* (100) NiCoTi₂Si₂ surface (Pmn2₁, no. 31), 7.3 Å film: DFT-PBE surface energy 2.6 J/m²
* Ga3Al2P5 (Cm), neutral Al vacancy (site 2 of 2), 30-atom cell, from the pure elements: DFT-PBEsol defect formation energy 4.8 eV
* Ta₂GaBiSe₈ (P2, no. 3): optB88-vdW (remark: doubtful: it includes the strain energy of another functional's geometry) energy of formation -0.5 eV per atom
* Zn₂CdMgO₄ (P3m1, no. 156), neutral oxygen vacancy (V_O) (site 3 of 8), 48-atom cell: r2SCAN+D3(BJ) calculated gap between filled and empty levels 0.073 eV
* InAl3As2Sb2 (Pmm2): DFT (LDA) volume 26 Å³ per atom
* SiGe (P3m1), Al substituting for Si (site 2 of 6), 1 in 18: GFN1-xTB (tight binding) calculated gap between filled and empty levels 0.000 eV
* Ni₃CoSi₄ (R3, no. 146), platinum substitutional on cobalt (Pt_Co), 1 in 4: DFT-PBE lattice constant a 6.405 Å, lattice constant c 7.805 Å, mean distance from the doped site to its 7 nearest neighbours 2.524 Å, change in volume per atom 2.400 %
* (010) MoW₃Si₈ surface (Immm, no. 71), 11.8 Å film: DFT-PBE work function 4.5 eV
* ZnMgSi₂O₆ (Cm, no. 8): rigid-ion Morse (force field) shear modulus (Hill average) 81.64 GPa, Young's modulus (Hill average) 205.9 GPa, highest zone-centre vibration of the computed cell 925.5 cm⁻¹
* Nb₂SC MAX phase, phosphorus substitutional on carbon (P_C), 1 in 8: DFT-PBEsol lattice constant a 3.301 Å, lattice constant c 11.62 Å, mean distance from the doped site to its 6 nearest neighbours 2.440 Å, change in volume per atom 2.757 %
* SnFe₃ (P6₃/mmc, no. 194): DFT-PBEsol volume 13 Å³ per atom [expt.: volume 13.98 Å³/atom (diffraction)]
* (0001) 2H-Ag surface, 7.1 Å film: DFT-PBEsol density of states within about 0.2 eV of the Fermi level 0.299 states/eV per atom
* MoW₂S₆ (Cm, no. 8), sheet, 1 layer: HSE06@PBE ionization potential 6.0 eV
* Y2O3 (R-3c), Ti substituting for Y, 1 in 12: DFT-PBE lattice constant a 5.762 Å, lattice constant c 15.01 Å, mean distance from the doped site to its 6 nearest neighbours 2.132 Å, change in volume per atom -2.584 %
* Hg, (001) film, about 8 Å thick, with Li for the outermost Hg: DFT-PBE work function 3.1 eV
* (010) Mg₂STe surface (Cm, no. 8), 8.7 Å film: SevenNet-l3i5 (machine-learned potential) surface energy 0.3 J/m²
* Nb₂Ta₂Sr₄BaO₁₅ (P3m1, no. 156): DFT-PBEsol energy of formation -3.1 eV per atom
* (010) Sn₂Pb₃S₅ surface (C2/m, no. 12), 5.8 Å film: PBE0@PBE ionization potential 5.2 eV
* ReCsN₂F₂ (C2/c, no. 15): DFT-PBEsol lattice constant a 9.227 Å, lattice constant b 7.949 Å, lattice constant c 6.494 Å, density 5.726 g/cm³, mean distance to the nearest neighbour 2.006 Å, β of the conventional cell 110.3 °
* Ga₂InAs₃ (P1, no. 1), neutral gallium vacancy (V_Ga) (site 1 of 4), 24-atom cell, from the pure elements: DFT-PBEsol (remark: doubtful) defect formation energy 3.0 eV
* (001) α-Sn surface, 10.0 Å film, hydrogen-capped: DFT-PBE surface energy relative to the bulk and H2 molecules 0.643 J/m²
* (100) α-PbO2-type GeO₂ surface, 4.3 Å film: DFT (LDA) ionization potential 8.5 eV
* Nb₂OC (Imm2, no. 44), neutral niobium vacancy (V_Nb) (next to 4 C and 2 O), 36-atom cell: hybrid DFT (HSE06) (remark: doubtful: the step to a band edge, which was taken from another method's bands, may not hold here) calculated gap between filled and empty levels 0.000 eV
* Al₃InO₆ (R3, no. 146), zinc substitutional on aluminum (Zn_Al) (site 2 of 3), 1 in 12: DFT-PBEsol net spin moment of the cell 1 μB, largest spin moment on one atom 0.088 μB